At the r2SCAN level, cubic EuB6 (europium hexaboride) (space group Pm-3m) shows a magnetic moment of 0.0 Bohr magnetons per atom. Experiment gives EuB6 (Pm-3m) a saturation moment per atom of 1 μB (cubic hexaboride). At the r2SCAN level, orthorhombic MnC4N6 (Mn(dca)2) (space group Pnnm) shows a magnetic moment of 0.0 Bohr magnetons per atom. At the r2SCAN level, tetragonal Zn2Mn (space group I4_1/amd) shows a magnetic moment of 0.0 Bohr magnetons per atom. According to r²SCAN+U, rhombohedral NpMnZn2O6 (space group R-3) has a magnetic moment of 0.6 Bohr magnetons per atom. According to r2SCAN, V5Cr4Pd (space group P4/mmm) has a magnetic moment of 0.0 Bohr magnetons per atom. According to r2SCAN, La3MgIn3 (space group C2/m) has a magnetic moment of 0.1 Bohr magnetons per atom. According to r²SCAN+U+rVV10, Ba2VI6 (space group P21/c) has a magnetic moment of 0.3 Bohr magnetons per atom. According to r2SCAN, tetragonal Ru5V2ZrB2 (space group P4/mbm) has a magnetic moment of 0.0 Bohr magnetons per atom.